Calculated properties

With r²SCAN+D4, we obtain for siderite (FeCO₃) an elastic stiffness coefficient c33 of 149 GPa, an elastic stiffness coefficient c44 of 42.5 GPa and an elastic stiffness coefficient c66 of 55.2 GPa. Experiment gives it a C33 of 125 GPa (by Brillouin spectroscopy), a C44 of 41 GPa (by Brillouin spectroscopy) and a C66 of 59 GPa (give or take 3, by Brillouin spectroscopy).
With HSE06, we obtain for half-Heusler ZnLiN (using the r²SCAN-relaxed structure) a calculated bandgap of 1.90 eV. When it is measured, the band gap is 1.91 eV (at an unstated temperature).